Calculated properties

hexagonal Ba3AlN3 in #176, neutral aluminum self-interstitial, 42-atom cell / r2SCAN / total spin magnetic moment of the cell: 1 Bohr magnetons / largest on-site spin moment: 0.085 Bohr magnetons
hexagonal Sc3Ru3Ge2Si in #189, neutral hydrogen at an interstitial site, 27-atom cell / PBEsol / N(E) within ~0.4 eV of E_F: 0.346 states/eV per atom
rhombohedral RuAgBi2O6 in #146 / LC-ωPBE / calculated largest energy gap near the Fermi level: 6.346 eV / calculated HOMO-LUMO energy gap ΔE_HL: 6.346 eV / largest on-site spin moment: 1.874 Bohr magnetons
Ti2Ta2Zn in Fmmm, (010) surface, 6.5 Å film / PBEsol / N(E) within ~0.2 eV of E_F: 1.458 states/eV per atom
cubic RhZnSb in #216 / r2SCAN / N(E) within ~0.2 eV of E_F: 0.492 states/eV per atom / mean Fermi velocity ⟨v_F⟩: 8.510 10⁵ m/s
rhombohedral CsKIn2F6 in #146 / PBEsol / K_0: 35 GPa
monoclinic SnGeSSe3 in #11 / r2SCAN+D3(BJ) / average volume per atom: 24 Å³ per atom
fluorite-type AuIn2 / AM05 (remark: doubtful) / N(E) within ~0.4 eV of E_F: 0.316 states/eV per atom
trigonal PbCo2F6 in #162, neutral cobalt self-interstitial, 27-atom cell / BLYP / calculated HOMO-LUMO energy gap ΔE_HL: 0.112 eV
tetragonal MnNi6Ga in #123 / PBEsol+DMFT / max. long-lived d moment (PM state): 3.391 Bohr magnetons / max. d-shell μ_inst: 3.591 Bohr magnetons
CdInPS in R3m, (11-20) surface, 4.1 Å film / PBEsol / electron affinity: 3.7 eV
tetragonal Sc5SiS4 in #87, (110) face, 5.8 Å film / MS-B86bl (remark: doubtful: it includes the strain energy of another functional's geometry) / surface energy per unit area: 0.7 J/m2
rhombohedral Fr4ZnP2 in #166, neutral vacant zinc site, 28-atom cell / HSE06 / total spin magnetic moment of the cell: 2 Bohr magnetons
orthorhombic TiTaMo2Al8 in #44, neutral vacant aluminum site (next to 8 Al, 2 Mo, 1 Ta and 1 Ti), 36-atom cell / PBEsol / N(E) within ~0.4 eV of E_F: 0.585 states/eV per atom
monoclinic SrPt2InSb in #11, (100) face, 9.4 Å film / HSE06 / N(E) within ~0.2 eV of E_F: 0.375 states/eV per atom
tetragonal Zr2RuZn in #123, (110) face, 6.9 Å film / HSE06 / work function: 4.1 eV
cubic ZrRuIrAl in #216, (110) face, 8.8 Å film / LDA / work function: 4.6 eV
triclinic ZrO2I2 in #2 / SevenNet-l3i5+D3(BJ) (machine-learned potential) / average volume per atom: 26 Å³ per atom
MnFe3 in P63/mmc, (0001) surface, 5.8 Å film / PBEsol (remark: doubtful) / net magnetization: 0.6 μB per atom
tetragonal hafnium germanate (HfGeO4) in #88, bromine incorporated on the oxygen sublattice, 1 in 16 / r2SCAN / total spin magnetic moment of the cell: 1 Bohr magnetons / largest on-site spin moment: 0.193 Bohr magnetons
BiNbO4 in Cmc21, (110) surface, 3.8 Å film / MS2 / calculated smallest direct gap: 3.295 eV [observed: bulk BiNbO4 (P-1): band gap 3.36 eV (powder, diffuse reflectance)]
InGa3Se4Te4 in P1 / HSEsol / calculated band gap: 1.3 eV
YMn2GeSi, (100)-oriented slab, about 8 Å thick, with Cr for the outermost Mn / PBEsol / avg. NN distance r_NN: 2.474 Å / thickness excluding van der Waals radii: 6.064 Å / nearest-neighbour separation between a substitutional atom and the host film: 2.366 Å
tetragonal Y5Ir4In in #123, (110) face, 4.7 Å film / rev-vdW-DF2 (remark: doubtful) / N(E) within ~0.2 eV of E_F: 0.561 states/eV per atom